{"formula": "RbMgBO3", "sg": "P2_13", "xc": "HSE", "computed least direct gap [eV]": 6.43}
{"formula": "Cs3KTe2", "sg": "Cmcm", "xc": "HSE", "computed least direct gap [eV]": 2.41}
{"formula": "cesium cadmium bromide CsCd2Br5", "sg": "Cmmm", "xc": "HSE06+D3", "computed least direct gap [eV]": 2.65, "density [g/cm³]": 5.05, "energy above competing phases [meV/atom]": 62}
{"formula": "MoO3", "sg": "P63", "experimental value": "MoO3 (orthorhombic alpha-MoO3, Pnma): smallest direct gap = 3.2 eV (nanostructure, diffuse reflectance spectroscopy)", "xc": "r²SCAN", "computed least direct gap [eV]": 2.48}
{"formula": "thallium yttrium gallium sulfide TlY2GaS4", "sg": "R-3m", "xc": "HSE", "computed least direct gap [eV]": 2.78, "density [g/cm³]": 4.79}
{"formula": "SrTiN2", "sg": "P4/nmm", "experimental value": "band gap = 1.63 eV (polycrystal, optical absorption edge)", "xc": "HSE", "computed least direct gap [eV]": 1.94}
{"formula": "LiAl(TeO3)2", "sg": "P21", "xc": "HSE", "computed least direct gap [eV]": 5.46}
{"formula": "barium lead fluoride BaPb2F6", "sg": "I4/mmm", "xc": "HSE", "computed least direct gap [eV]": 6.09, "density [g/cm³]": 6.70, "energy above competing phases [meV/atom]": 5}
{"formula": "LiSnAs", "sg": "R3m", "xc": "r²SCAN", "computed least direct gap [eV]": 1.07}
{"formula": "rubidium strontium cadmium oxide Rb4SrCd4O7", "sg": "C2/c", "xc": "HSE", "computed least direct gap [eV]": 2.20}
{"formula": "AsTeI", "sg": "R3m", "xc": "HSE", "computed least direct gap [eV]": 1.61}
{"formula": "ordered SrGa1.25Al0.75O4", "sg": "P1", "xc": "r²SCAN", "computed least direct gap [eV]": 4.22}
{"formula": "lanthanum gallium tin oxide La3Ga5SnO14", "sg": "P321", "experimental value": "band gap = 4.6 eV (langasite family)", "xc": "r²SCAN", "computed least direct gap [eV]": 4.22}
{"formula": "cesium yttrium beryllium selenide CsYBeSe3", "sg": "Cmcm", "xc": "HSE", "computed least direct gap [eV]": 3.02}
{"formula": "rubidium cadmium antimonide RbCdSb", "sg": "Pnma", "xc": "HSE06+D3", "computed least direct gap [eV]": 0.84, "density [g/cm³]": 5.97}
{"formula": "potassium hexafluoroplumbate", "sg": "P31c", "xc": "HSE", "computed least direct gap [eV]": 5.58, "computed band gap with spin-orbit coupling [eV]": 5.56}
{"formula": "barium tin chloride BaSnCl4", "sg": "Amm2", "xc": "HSE", "computed least direct gap [eV]": 4.86, "computed band gap with spin-orbit coupling [eV]": 4.00}
{"formula": "Hg3Te2Br2", "sg": "I2_13", "experimental value": "band gap = 2.5 eV", "xc": "HSE", "computed least direct gap [eV]": 2.66}
{"formula": "thallium niobate", "sg": "C2/c", "xc": "HSE", "computed least direct gap [eV]": 1.68, "computed band gap with spin-orbit coupling [eV]": 1.56}
{"formula": "CoSn3PO4", "sg": "R3m", "xc": "HSE", "computed least direct gap [eV]": 1.68}
{"formula": "sodium cadmium sulfide Na2CdS2", "sg": "P-3m1", "xc": "r²SCAN", "computed least direct gap [eV]": 2.11}
{"formula": "K2NaAlF6", "sg": "Fm-3m", "xc": "r²SCAN", "computed least direct gap [eV]": 8.19}
{"formula": "lithium iron selenide LiFeSe2", "sg": "I-42d", "xc": "r²SCAN", "computed least direct gap [eV]": 1.35}
{"formula": "Th3P4-type Th3As4", "experimental value": "band gap = 0.43 eV (experimental value quoted from the Gmelin handbook)", "xc": "r²SCAN", "computed least direct gap [eV]": 0.62}